First-principles data

Al₄Sb₃As [R3̄m, rhombohedral], under an applied pressure of 6 GPa by LDA => electronic DOS in a window of about ±0.2 eV centered on the Fermi energy 0.376 states/eV per atom
HfSe₃ [P2₁/m, monoclinic], (001) biaxial strain, ε = -1% by HSE06+D3(BJ) => volume 22 Å³/atom
SnNi₄Y₂Si₃ [Amm2, orthorhombic] by r²SCAN => electronic DOS in a window of about ±0.2 eV centered on the Fermi energy 0.594 states/eV per atom
stannite HgCu₂SiTe₄, (110) biaxial strain, ε = +1% by mBJ => computed minimum vertical band gap 0.452 eV
PdLaSi [P6̄m2, hexagonal] by PBEsol => direction-averaged ρλ 12.98 10⁻¹⁶ Ω m², in-plane ρλ product 10.34 10⁻¹⁶ Ω m², bulk resistivity × MFP, c direction 26.55 10⁻¹⁶ Ω m², ν_H 0.388, polycrystalline longitudinal elastic wave velocity v_l 4.319 km s⁻¹, transverse wave speed c_T in a polycrystalline solid 1.847 km s⁻¹
2H-Si, (112̄0) biaxial strain, ε = +2% by LDA => volume 20 Å³/atom [experiment: unstrained Si (Fd-3m): volume = 20.02 Å³/atom (298 K, diffraction)]
GeC [R3m, rhombohedral], keeping the SiC lattice by HSE06 => computed band gap 2.8 eV
Al₄AgMg [C2/m, monoclinic], (001) biaxial strain, ε = +1.6% by vdW-DF => volume 19 Å³/atom